Simulation summary

* SeTeW, atomically thin sheet: PBE0@PBE (remark: doubtful) EA 3.24 eV
* rhombohedral MgP2Si [R-3m, no. 166]: revTPSS (remark: doubtful: it includes the strain energy of another functional's geometry) ΔHf -0.28 eV per atom
* HfTa3C2N2 [P3m1]: MACE-MPA-0 (machine-learned potential) ΔHf -0.76 eV per atom
* tetragonal ordered Hf0.5Ti0.5O2 [I41/a, no. 88]: HSE06 computed energy gap 4.91 eV [expt.: Hf0.5Ti0.5O2 (orthorhombic, Pbcn): optical gap = 3.42 eV (film, annealed, indirect allowed transition, XPS Hf:Ti 0.38:0.62, optical absorption)]
* orthorhombic BaBiClO2 [Cmcm, no. 63], (001) biaxial strain, ε∥ = +2%, ε⊥ = 0: PET-OMat-S (machine-learned potential) (remark: without LO-TO splitting) highest-frequency Γ mode without LO–TO splitting 536 cm⁻¹
* cubic CdPb3Te4 [Pm-3m, no. 221], biaxial ε∥ = +2.4%, (001) plane: PBEsol (remark: doubtful: the k-mesh, or the interpolation on it, may be too coarse) DOS within ~0.2 eV of EF 0.106 states/eV per atom
* monoclinic ordered Al0.5Ga1.5O3 [Cm, no. 8]: GFN1-xTB (tight binding) average volume per atom 11.1 Å³ per atom
* Cu3Au-type Au3Pd, under uniaxial strain of +1.5% in the [001] direction: WC computed energy gap 0.00 eV
* NiV2O6, sheet, +1.5% biaxial strain in its plane: PBEsol directionally averaged hole effective mass (harmonic mean) 2.349 m_0, largest atomic spin magnetic moment 1.460 Bohr magnetons, strain energy per atom 1.324 meV per atom, avg. in-plane σ2D (tension > 0) 1.100 N/m
* monoclinic CoGeNiSi [P21, no. 4]: r2SCAN+rVV10 DOS within ~0.2 eV of EF 0.441 states/eV per atom
* rhombohedral FeMgO2 [R-3m, no. 166]: PET-OMat-S (machine-learned potential) average volume per atom 10.1 Å³ per atom
* tetragonal GeSeSnTe [P4mm, no. 99], under uniaxial strain of +3% in the [100] direction: PBEsol average volume per atom 27.3 Å³ per atom
* rhombohedral Cl6Cs2LiLu [R-3m, no. 166]: r²SCAN mass density 3.808 g/cm3, average nearest-neighbor distance 2.777 Å, cell parameter a 7.386 Å, unit-cell parameter c 36.57 Å, mean distance between the lutetium site and the 6 closest atoms 2.580 Å
* tetragonal Al5CuMoW [P4/mmm, no. 123], (001) biaxial strain, ε∥ = +1.6%, ε⊥ = 0: LDA (remark: doubtful) DOS within ~0.2 eV of EF 0.126 states/eV per atom
* monoclinic AlAsGa5Sb5 [Cm, no. 8]: PBE average volume per atom 29.0 Å³ per atom
* orthorhombic Au3Ni3Sn2 [Pmm2, no. 25]: PBEsol mass density 13.38 g/cm3, average nearest-neighbor distance 2.664 Å, cell parameter a 4.373 Å, length of lattice vector b 5.741 Å, unit-cell parameter c 4.964 Å, mean distance between the gold site and the 12 closest atoms 2.831 Å
* orthorhombic MoPt2Si3 [Pmc21, no. 26], under uniaxial strain of +1% in the [100] direction: r²SCAN average volume per atom 14.8 Å³ per atom [expt.: unstrained MoPt2Si3 (Pmc21): volume = 14.57 Å³/atom (293 K, diffraction)]
* cubic InO3Ti [Pm-3m, no. 221]: PBE bulk modulus B0 173 GPa
* Bi-IV, (001) biaxial strain, ε∥ = +1%, ε⊥ = 0: PET-OMat-S (machine-learned potential) strain energy per atom 2.693 meV per atom, avg. in-plane stress (+ = tension) 0.710 GPa
* rutile O2Sn, biaxial ε∥ = +2%, (001) plane: LDA (VWN) computed direct gap Eg,dir 0.361 eV [expt.: O2Sn (P42/mnm): band gap = 3.6 eV (n-type)]
* orthorhombic ordered Sn0.5Ge0.5S [Pmn21, no. 31]: GW (G0W0 from PBE) computed energy gap 1.05 eV
* Cs2SiCl2F4 [I4/mmm], -1% biaxial strain in the (110) plane: vdW-DF-C09 average volume per atom 20.1 Å³ per atom
* HgZnS2 [Cm], +3% uniaxial strain along [010]: PBEsol me* 0.07 m_0
* TaVMoO8 [Cm]: PBEsol ΔHf -2.35 eV per atom